crystal  symmetry  system  functional  remark  result  lab value
LaAlPb  I41md  -  PET-OMat-S (machine-learned potential)  -  formation energy -0.4 eV per atom  -
Hf2ZrSiO8  Pmm2  -  PBE  -  cell volume per atom 11 Å3/atom  -
Zn₃Ge₂  P4/mbm, tetragonal  under 16 GPa  PBE  -  cell length a 6.452 Å; lattice constant c 3.658 Å; density 7.445 g cm⁻³; nearest-neighbor distance averaged over all atoms 2.510 Å; minimum first-shell distance around Zn 2.506 Å; distance from zinc to the furthest atom in its first coordination sphere 2.710 Å  -
ScAl₂BiO₆  R3, rhombohedral  -  PBEsol  -  cell volume per atom 10 Å3/atom  -
Na₃YBr₆  Fm3̄m, cubic  -  PBEsol  -  cell volume per atom 34 Å3/atom  -
HfZrSi₂O₈  Amm2, orthorhombic  -  PBEsol  -  density 5.593 g cm⁻³; nearest-neighbor distance averaged over all atoms 1.860 Å; cell length a 3.631 Å; lattice constant b 5.972 Å; lattice constant c 12.43 Å; average distance from the Si site to its 4 nearest neighbors 1.809 Å  -
PbCdI₄  R3̄m, rhombohedral  -  LDA  -  cell volume per atom 37 Å3/atom  -
ordered Hf₀.₅Ti₀.₅O₂  Pmmn, orthorhombic  -  r²SCAN  -  cell volume per atom 10 Å3/atom  -
LaFe2AsN  Cmcm  -  PBEsol  -  cell volume per atom 14 Å3/atom  -
LiNbO3-type LiTaO₃  -  relaxed from R3c  r²SCAN  doubtful: it includes the strain energy of another functional's geometry  relative energy E_rel (reference: C2/c structure) -67.03 meV atom⁻¹  -
TiSi  Cmmm, orthorhombic  uniaxially strained by +2% along [010], zero transverse strain  PBE  -  DOS near E_F (about ±0.2 eV) 0.620 states/eV per atom; energy difference ΔE with respect to the unstrained lattice 2.616 meV atom⁻¹; uniaxial stress (tension positive) 2.658 GPa  -
Ta₂NbCo₉  P4/mmm, tetragonal  -  PBEsol  -  formation energy -0.3 eV per atom  -
HfZrN2  P-6m2  +0.8% biaxial strain in the (0001) plane  PET-OMat-S (machine-learned potential)  -  cell volume per atom 12 Å3/atom  -
Sr₂Fe₂OS₂F₂  I4/mmm, tetragonal  ↑↓↑↓ spin stacking of (101) planes  LAK  -  maximum spin magnetic moment on a single atom 3.512 μB  Sr2Fe2OS2F2 (I4/mmm): ordered moment = 3.3 μB (for Fe, give or take 0.1, taking the structure to be a non-collinear two-k one, at 12 to 20 K, by neutron diffraction, on a powder)
Si₄GeC₃  P4̄3m, cubic  (110) in-plane biaxial strain of -3%  PBE  -  cell volume per atom 12 Å3/atom  -
MnFe₂Co₄Ni₅  Pmm2, orthorhombic  (001) in-plane biaxial strain of -0.8%  PBE  -  distance from nickel to the furthest atom in its first coordination sphere 2.539 Å; ε_zz (z normal to the (001) plane) 0.937 %  -